First-principles data

According to LDA, a Va_Co (q = 0) center in tetragonal Fe3Co2Ni (P4/mmm, #123) (24-atom simulation cell) has a D(E) averaged from about 0.4 eV below to about 0.4 eV above E_F of 1.155 states/eV per atom, a spin polarization ratio near the Fermi energy of -53.53 %, a total magnetization of the cell of 45.15 Bohr magnetons and a maximum site-projected spin moment of 2.582 Bohr magnetons.

At the PBE0@PBE level, an isolated sheet of ZrSn2S6 shows a calculated largest energy gap near the Fermi level of 2.697 eV and a calculated HOMO-LUMO energy gap ΔE_HL of 2.697 eV.

According to SevenNet-0 (machine-learned potential), cubic GaB3P4 (P-43m, #215) has a Hill shear modulus of 41.85 GPa, a Hill Young's modulus E_H of 111.1 GPa, a highest Γ-point phonon frequency of the simulation cell of 554.4 cm^-1, a BP–GaP mixing energy (F-43m endmembers as reference) of 159.4 meV per atom, a polycrystalline Poisson's ratio ν (Hill average) of 0.328 and an estimated Vickers hardness (empirical correlation) of 6.319 GPa.

According to LDA, the (11-20) surface of β-Nb2N (P-31m) (7.8 Å film) has a calculated energy gap of 0.00 eV. Experiment gives bulk Nb2N (hexagonal, P63/mmc) a band gap of 0 eV (a metal, no gap).

According to PBE, an isolated sheet of ordered GeSe0.75S0.25 has an ionization potential of 4.60 eV.

At the LDA level, a monoclinic Ni3Sn3Bi(010) slab (Cm, #8) (10.2 Å slab) shows an electron work function of 4.66 eV.

According to PBEsol, trigonal Hf2S2SeTe (P3m1, #156) (remark: doubtful: the average over energy may be far from the value at the Fermi level itself, and can even change the other way) has a D(E) averaged from about 0.4 eV below to about 0.4 eV above E_F of 0.234 states/eV per atom.

At the PBEsol level, Ca substituting for La in rock-salt LaP (Fm-3m) (1 in 16) shows a unit cell dimension a of 5.971 Å, a ⟨d⟩ from the doped site to its 6 NNs of 3.004 Å and a per-atom volume change ΔV/V_0 of -0.366 %.

At the PET-OMAD-S (machine-learned potential) level, a Cl_S center in a sheet of tantalum disulphide (1/24 substitution) shows a substitution energy E_sub of -0.36 eV.

According to LDA, an orthorhombic Ga3PAs2(010) slab (Imm2, #44) (12.0 Å slab) has a CBM depth below vacuum of 4.11 eV.

According to rVV10, an isolated sheet of trigonal HfSSe (P3m1, #156) (N = 4 layers) has a CBM depth below vacuum of 5.18 eV.

At the PET-MAD-S 1.6 (machine-learned potential) level, a rhombohedral HfZrTi2N4(11-20) slab (R-3m, #166) (4.7 Å slab) shows a γ_surf of 3.09 J/m2.

At the revTPSS level, a B1 magnesium monoxide(110) slab (10.5 Å slab) shows an ionization potential of 4.62 eV. In experiments on MgO (Fm-3m), the ionisation energy is 6.7 eV (MIES).

According to PET-OMAD-S+D3(BJ) (machine-learned potential), monoclinic ordered Cd0.5Mg0.5Cl2 (C2/m, #12) has a cell volume per atom of 22.2 Å^3/atom.

According to MACE-MPA-0+D3(BJ) (machine-learned potential), YInO3 (R32) has a Hill shear modulus of 55.70 GPa, a Hill Young's modulus E_H of 148.6 GPa, a single-crystal elastic constant C11 of 248.0 GPa, a single-crystal elastic constant C12 of 132.8 GPa, a single-crystal elastic constant C13 of 108.2 GPa and a single-crystal elastic constant C33 of 179.6 GPa.

According to optB88-vdW, monoclinic Sn4HfGe3N8 (Pm, #6) has a m_h* (harmonic average over directions) of 0.631 m_e and a SnGeN2–SnHfN2 mixing energy (Ima2 endmembers as reference) of -0.220 meV per atom.

According to PBEsol, an In_Zr center in cubic manganese hexafluorozirconate (Fm-3m, #225) (1/4 substitution) has a unit cell dimension a of 8.145 Å, a ⟨d⟩ from the doped site to its 6 NNs of 2.106 Å and a per-atom volume change ΔV/V_0 of -2.407 %.

At the LDA level, a (001) slab of galena (lead monosulfide) (Fm-3m, #225) (14.8 Å slab) shows a calculated energy gap of 0.64 eV. As measured, bulk PbS (cubic, Fm-3m) has a band gap of 0.41 eV (298 K).

At the PBE+D3(BJ) level, a trigonal CSi3(11-20) slab (P3m1, #156) (6.8 Å slab) shows an ionization potential of 4.69 eV.

At the PET-OMat-S (machine-learned potential) level, trigonal MgCo6Si4Ge2 (P3m1, #156) shows a bulk modulus B of 171 GPa.

At the PBE level, a C54-titanium disilicide(001) slab (8.5 Å slab) (remark: doubtful: it includes the strain energy of another functional's geometry) shows a γ_surf of 1.90 J/m2.

At the PBE+D3(BJ) level, ZrSnS4 (P2/m) shows a unit cell dimension a of 5.732 Å, a b of 3.644 Å, a lattice parameter c of 6.411 Å, a ρ of 4.196 g cm⁻³, a ⟨d_NN⟩ of 2.558 Å and a cell angle beta (conventional cell) of 92.00 deg.

At the PBE0@PBE level, Bi2Se2S (P2/m) shows a calculated energy gap of 1.37 eV.

At the PBEsol level, a Va_O (q = 0) center in 2H-copper aluminum dioxide (P63/mmc, #194) (relative to the pure elements, supercell of 32 atoms) shows a formation enthalpy of 5.66 eV.

According to r²SCAN, tetragonal KAu4Sn2 (I4/mcm, #140) has a unit cell dimension a of 9.011 Å and a lattice parameter c of 8.212 Å.

At the EAM (force field) level, orthorhombic CoFe (Cmmm, #65) shows a cell volume per atom of 11.4 Å^3/atom. Experimentally, CoFe (Pm-3m) has a volume of 11.66 Å³/atom (diffraction).

According to PET-MAD-S 1.6 (machine-learned potential), a Si_Ge (q = 0) center in rhombohedral ordered Ge1.5Si1.5N4 (R-3m, #166) (relative to the pure elements, supercell of 28 atoms) has a formation enthalpy of -2.61 eV.

At the PET-OMat-S (machine-learned potential) level, a Va_Zr (q = 0) center in orthorhombic zirconium disilicide (Fddd, #70) (Si-rich case, periodic cell with 36 atoms) shows a formation enthalpy of 2.69 eV.

According to HSE06@PBE, an isolated sheet of rhombohedral ordered In0.5Ga0.5S (R3m, #160) (N = 2 layers) (remark: doubtful) has an ionization potential of 6.83 eV.

At the PBEsol level, rhombohedral GeSb2Se4 (R-3m, #166) (remark: doubtful) shows a D(E) averaged from about 0.2 eV below to about 0.2 eV above E_F of 0.346 states/eV per atom.

According to PBE, MoReS2Te2 (Cm) has a calculated energy gap of 0.00 eV.

According to PBE, V3C2F (P-4m2) has a unit cell dimension a of 2.777 Å and a lattice parameter c of 8.083 Å.